Calculated properties

When stannite-type copper cadmium tin selenide ((001)-plane biaxial strain: +1%) is calculated with DFT (LDA), the calculated E_gap is 0.00 eV. Experiment gives unstrained Cu2CdSnSe4 (I-42m) a band gap of 0.96 eV.

When MoP (P-6m2) (+3.6% biaxial strain in the (0001) plane) is calculated with DFT-PBE, the calculated E_gap is 0.00 eV. Measurements on unstrained MoP (P-6m2) find a band gap of 0 eV (a metal, no gap).

When Mg5S2Se2Te (I-4m2) is calculated with PW91, the calculated E_gap is 1.81 eV.

We ran DFT-PBE on trigonal In2NAs (#156) ((0001)-plane biaxial strain: -1.5%) and found that its calculated E_gap is 0.00 eV.

We ran DFT (LDA) on rhombohedral ordered Sn0.6Ge0.2Si0.2 (#160) (-3% biaxial strain in (0001), no Poisson relaxation) and found that its calculated E_gap is 0.00 eV.

When W2CO (Cc) (at 6 GPa) is calculated with DFT-PBEsol, the calculated E_gap is 0.00 eV.

When a sheet of Cu2WS2Se2 (-1.6% biaxial strain in its plane) is calculated with GLLB-SC, the calculated E_gap is 2.20 eV.

We ran HSE06@PBE on zinc-blende boron monophosphide (#216) (-1% uniaxial deformation along [110]) and found that its calculated E_gap is 1.88 eV. In the lab, unstrained BP (F-43m) shows a band gap of 2.0 eV (300 K).